With SevenNet-0 (machine-learned potential), we obtain for BaSrSbCl (No. 160) (remark: without LO-TO splitting) a highest optical phonon frequency at Γ of 165 cm-1.
With MACE-MPA-0 (machine-learned potential), we obtain for Ba2GaNbO6 (P4/mmm) (remark: without LO-TO splitting) a highest optical phonon frequency at Γ of 652 cm-1.
With PET-OMat-S (machine-learned potential), we obtain for Ti2Ag3 (No. 63) (remark: without LO-TO splitting) a highest optical phonon frequency at Γ of 211 cm-1.
Calculations on C3H5Br5NNb (No. 33) with PET-MAD-S 1.6+D3(BJ) (machine-learned potential) (remark: without LO-TO splitting) yield a highest optical phonon frequency at Γ of 3119 cm-1.
As measured, SiO2 (rutile (stishovite), P42/mnm) has a highest zone-centre phonon of 967 cm⁻¹ (Raman scattering). Calculations on SiO2 (P21/c) with r²SCAN (remark: without LO-TO splitting) yield a highest optical phonon frequency at Γ of 1249 cm-1.
With MACE-MPA-0 (machine-learned potential), we obtain for Mn2Co2Ni5 (No. 12) (remark: without LO-TO splitting) a highest optical phonon frequency at Γ of 235 cm-1.
With PET-MAD-S 1.6 (machine-learned potential), we obtain for La2Cu6In (P-3m1) (remark: without LO-TO splitting) a highest optical phonon frequency at Γ of 185 cm-1.
Calculations on GeC (P63/mmc) (-2.4% uniaxial strain along [0001]) with vdW-DF2 (remark: without LO-TO splitting) yield a highest optical phonon frequency at Γ of 779 cm-1.
With rev-vdW-DF2, we obtain for Ba2TlPCl2 (No. 187) (-2.25% uniaxial strain along [1-100]) (remark: without LO-TO splitting) a highest optical phonon frequency at Γ of 249 cm-1.
With MACE-MPA-0 (machine-learned potential), we obtain for SrMg4Ge3 (P4/mmm) (remark: without LO-TO splitting) a highest optical phonon frequency at Γ of 254 cm-1.
With r2SCAN+D3(BJ), we obtain for C5H8F4N2O (No. 15) (at 1.5 GPa) (remark: without LO-TO splitting) a highest optical phonon frequency at Γ of 3138 cm-1.
Calculations on Pb6MoW3O18 (No. 146) with MACE-MPA-0 (machine-learned potential) (remark: without LO-TO splitting) yield a highest optical phonon frequency at Γ of 780 cm-1.
With rVV10, we obtain for C10HgMn2O10 (P-1) (+1.5% biaxial strain in the (010) plane) (remark: without LO-TO splitting) a highest optical phonon frequency at Γ of 2047 cm-1.
With HSE, we obtain for VMo6Cr (No. 65) (remark: without LO-TO splitting) a highest optical phonon frequency at Γ of 301 cm-1.
With r²SCAN, we obtain for AgCd2AlTe4 (I-42m) (remark: without LO-TO splitting) a highest optical phonon frequency at Γ of 300 cm-1.
With optPBE-vdW, we obtain for Sr2ZrPd3Sb4 (No. 115) (remark: without LO-TO splitting) a highest optical phonon frequency at Γ of 204 cm-1.
With GGA-PBEsol, we obtain for Sc2InSbO6 (No. 146) (remark: without LO-TO splitting) a highest optical phonon frequency at Γ of 646 cm-1.
Calculations on FeNiLi2 (P4mm) with PET-OMat-S (machine-learned potential) (remark: without LO-TO splitting) yield a highest optical phonon frequency at Γ of 360 cm-1.
Calculations on BaNaSeF (No. 129) with GGA-PBEsol (remark: without LO-TO splitting) yield a highest optical phonon frequency at Γ of 286 cm-1.
Calculations on LiAgSi2 (P-6m2) with MACE-MPA-0 (machine-learned potential) (remark: without LO-TO splitting) yield a highest optical phonon frequency at Γ of 585 cm-1.
With SevenNet-l3i5 (machine-learned potential), we obtain for LaIrNbO6 (No. 163) (remark: without LO-TO splitting) a highest optical phonon frequency at Γ of 652 cm-1.
With PET-MAD-S 1.6+D3(BJ) (machine-learned potential), we obtain for CsNa2PSe4 (No. 121) (remark: without LO-TO splitting) a highest optical phonon frequency at Γ of 416 cm-1.
With MACE-MPA-0 (machine-learned potential), we obtain for PtCuAl (No. 74) (remark: without LO-TO splitting) a highest optical phonon frequency at Γ of 427 cm-1.
With r²SCAN, we obtain for NbSe2 (No. 88) (remark: without LO-TO splitting) a highest optical phonon frequency at Γ of 322 cm-1.